Computed values

Ag2HgGeTe3S (Cm) by r2SCAN+rVV10 -> mean phonon frequency ⟨ω⟩ for Ag atoms 76 1/cm, mean phonon frequency ⟨ω⟩ for Hg atoms 55 1/cm, mean phonon frequency ⟨ω⟩ for Ge atoms 180 1/cm, mean phonon frequency ⟨ω⟩ for Te atoms 108 1/cm, mean phonon frequency ⟨ω⟩ for S atoms 237 1/cm
Mg3Mn2O8 (Cmce), at 300 K by r2SCAN+U -> lattice thermal conductivity κL 8.8 W/mK, lattice thermal conductivity κ_pure of isotopically pure material 8.9 W/mK, phonon thermal conductivity κph in grains of size 100 nm 5.7 W/mK, lattice heat diffusivity 3.2 mm²/s, constant-volume heat capacity 2.80 MJ/(m³ K), heat-capacity-weighted anharmonic phonon linewidth as a percentage of frequency 1.6
inverse trirutile V2WO6 by r2SCAN+U -> upper limit of the phonon spectrum 843 1/cm, average phonon frequency ⟨ω⟩ 381 1/cm, TD derived from the average phonon frequency 730 K, largest gap in the phonon spectrum 71 1/cm, ZPVE 70.8 meV atom⁻¹, mass-specific isochoric heat capacity at 298 K 0.439 J g⁻¹ K⁻¹
ZnNiCoF6 (P-31c) by r2SCAN+U and HSE06 -> optical dielectric constant 2.43, ε_ionic 3.56, index of refraction (n) 1.56, double refraction 0.037, reflectivity below the band gap 0.048, electronic polarizability 7.77 Å³ per formula unit
Ba6Ga5O (R-3c) by r²SCAN -> one-dimensional r.m.s. amplitude of vibration of barium atoms at 0 K 0.043 Å, one-dimensional r.m.s. amplitude of vibration of gallium atoms at 0 K 0.050 Å, one-dimensional r.m.s. amplitude of vibration of oxygen atoms at 0 K 0.073 Å
CaPd5 (P6/mmm) by r²SCAN -> electrical resistivity at 300 K 20 μΩ cm
YSeF (P21/m), at 300 K by r²SCAN -> lattice thermal conductivity along the a axis 2.1 W/mK, lattice thermal conductivity along the b axis 3.7 W/mK, κL along c 2.2 W/mK
BaPtS2 (Cmcm) by HSE06 + SOC -> intrinsic electrical conductivity in the a direction divided by the relaxation time at 600 K 0.00070 ×10¹⁸ per Ω m s, intrinsic electrical conductivity in the a direction divided by the relaxation time at 900 K 0.028 ×10¹⁸ per Ω m s, undoped electrical conductivity over relaxation time along the b axis at 600 K 0.00052 ×10¹⁸ per Ω m s, undoped electrical conductivity over relaxation time along the b axis at 900 K 0.015 ×10¹⁸ per Ω m s, intrinsic electrical conductivity in the c direction divided by the relaxation time at 600 K 0.0029 ×10¹⁸ per Ω m s, intrinsic electrical conductivity in the c direction divided by the relaxation time at 900 K 0.11 ×10¹⁸ per Ω m s
Tb2Co(SO4)2(TeO3)2 (P-1) by r2SCAN+U -> upper limit of the phonon spectrum 1222 1/cm, highest long-wavelength LO phonon frequency ωLO 1221 1/cm, average phonon frequency ⟨ω⟩ 425 1/cm, TD derived from the average phonon frequency 814 K, largest gap in the phonon spectrum 208 1/cm, ZPVE 79.0 meV atom⁻¹
PdGeF6 (R-3) by r²SCAN -> upper limit of the phonon spectrum 673 1/cm, highest long-wavelength LO phonon frequency ωLO 671 1/cm, average phonon frequency ⟨ω⟩ 310 1/cm, TD derived from the average phonon frequency 594 K, largest gap in the phonon spectrum 73 1/cm, ZPVE 57.6 meV atom⁻¹
CsCrP2S7 (C2) by r²SCAN -> convex hull distance ΔE_hull 0.0 meV atom⁻¹, E_coh per atom 3.62 eV per atom, mass density 2.72 g/cm3
AgCd2InS4 (I-42m), at 300 K by r2SCAN+rVV10 -> median mean free path of heat carriers 27 nm, median velocity of the phonons responsible for heat conduction 1.7 km s⁻¹, median lifetime of heat-carrying phonons 15 ps
In3AsS3 (Cm), electrons by r2SCAN + SOC (remark: The undoped crystal's own electrons and holes change the coefficient by 10 μV/K or more up to 10¹⁸ per cm³ at 900 K, and the second set's often at heavier doping and lower temperature too. Those values hang on the gap, and on giving electrons and holes the same relaxation time. r2SCAN usually makes a gap too narrow. HSE06 gives these bands a gap of 1.25 eV) -> Seebeck coefficient S at T = 900 K and doping concentration 1e+18 cm⁻³ -364 uV/K, Seebeck coefficient S at T = 900 K and doping concentration 1e+19 cm⁻³ -215 uV/K, Seebeck coefficient S at T = 900 K and doping concentration 1e+20 cm⁻³ -81 uV/K
Ag3PO4 (C2/c), electrons by HSE06 + SOC -> Seebeck coefficient S at T = 900 K and doping concentration 1e+18 cm⁻³ -563 uV/K, Seebeck coefficient S at T = 900 K and doping concentration 1e+19 cm⁻³ -366 uV/K, Seebeck coefficient S at T = 900 K and doping concentration 1e+20 cm⁻³ -180 uV/K
BaMn(AsO4)2 (C2/m) by r2SCAN+U and HSE06 -> static k value 11
Ca2ZnSbN (P4/mmm) by r2SCAN + SOC (remark: The undoped crystal's own electrons and holes change the coefficient by 10 μV/K or more up to 10²¹ per cm³ at 300 K, up to 10²¹ at 600 K and up to 10²¹ at 900 K, and the second set's often at heavier doping and lower temperature too. Those values hang on the overlap, and on giving electrons and holes the same relaxation time. r2SCAN can close a real gap. HSE06 gives these bands no gap) -> undoped conductivity σ divided by scattering time τ at 300 K 69 ×10¹⁸ per Ω m s, undoped conductivity σ divided by scattering time τ at 600 K 69 ×10¹⁸ per Ω m s, undoped conductivity σ divided by scattering time τ at 900 K 72 ×10¹⁸ per Ω m s
Ba2FeS3 (Pnma) by r2SCAN+rVV10 -> vibrational Helmholtz free energy at 50 K 30 meV atom⁻¹, vibrational Helmholtz free energy at 100 K 25 meV atom⁻¹, vibrational Helmholtz free energy at 200 K 5 meV atom⁻¹, vibrational Helmholtz free energy at 298 K -26 meV atom⁻¹, vibrational Helmholtz free energy at 600 K -165 meV atom⁻¹, vibrational Helmholtz free energy at 1000 K -409 meV atom⁻¹
LiBiPd2O4 (P4/nmm), free holes by HSE06 + SOC -> Seebeck coefficient S at T = 300 K and doping concentration 1e+18 cm⁻³ 482 uV/K, Seebeck coefficient S at T = 300 K and doping concentration 1e+19 cm⁻³ 288 uV/K, Seebeck coefficient S at T = 300 K and doping concentration 1e+20 cm⁻³ 121 uV/K, Seebeck coefficient S at T = 300 K and doping concentration 1e+21 cm⁻³ 33 uV/K
platinum silicide (Cmcm) by PBEsol + SOC -> free-carrier plasma frequency 3.0 eV, rms electron speed at EF 0.55 ×10⁶ m/s, logarithmic average phonon frequency ω_log 11 meV, root-mean-square phonon energy ħω_2 weighted by electron–phonon coupling 22 meV, product λ⟨ω²⟩ of electron-phonon coupling strength and mean-square phonon energy 100 meV², energy below which phonons contribute 50% of the EPC constant λ 10 meV [measured: PtSi (Pnma): plasma energy 3.69 eV (film, IR ellipsometry)]
AsOF (P21) by HSE -> optical dielectric constant 2.79, index of refraction (n) 1.67, double refraction 0.150, reflectivity below the band gap 0.063, electronic polarizability 4.27 Å³ per formula unit
α-zinc pyrovanadate (C2/c) by r²SCAN -> max. polar LO freq. 997 1/cm
Ba4P2O (Cmce), n-type conduction by HSE06 + SOC -> Seebeck coefficient S at T = 900 K and doping concentration 1e+18 cm⁻³ -560 uV/K, Seebeck coefficient S at T = 900 K and doping concentration 1e+19 cm⁻³ -363 uV/K, Seebeck coefficient S at T = 900 K and doping concentration 1e+20 cm⁻³ -178 uV/K, Seebeck coefficient S at T = 900 K and doping concentration 1e+21 cm⁻³ -73 uV/K
boron phosphide (R-3m), at 600 K by r²SCAN -> a-axis lattice thermal conductivity of a single 100 nm grain 69 W/mK, grain-interior phonon thermal conductivity parallel to b at 100 nm grain size 69 W/mK, intragrain lattice thermal conductivity along c for a grain size of 100 nm 52 W/mK
Rb3NaBe2F8 (P-3m1) by r²SCAN -> formation enthalpy -3.3 eV per atom